formula & symmetry & case & theory & calculated minimum direct band gap [eV] & measured \\
\hline
SrGaAlS$_4$ & P4/nbm, tetragonal & - & r2SCAN & 3.427 & - \\
Nowotny–Juza LiZnN & - & - & HSE06 & 1.913 & band gap = 1.98 eV (photoacoustic spectroscopy) \\
Sr$_3$Ti$_2$SnO$_9$ & P$\bar{3}$m1, trigonal & uniaxial strain ∥ [11$\bar{2}$0]: -2.4% & DD-RSH-CAM & 5.699 & - \\
MgZnO2 & I-42d & - & HSE06 & 3.752 & MgZnO2 (alloy, P63mc): band gap = 4.5 eV (film) \\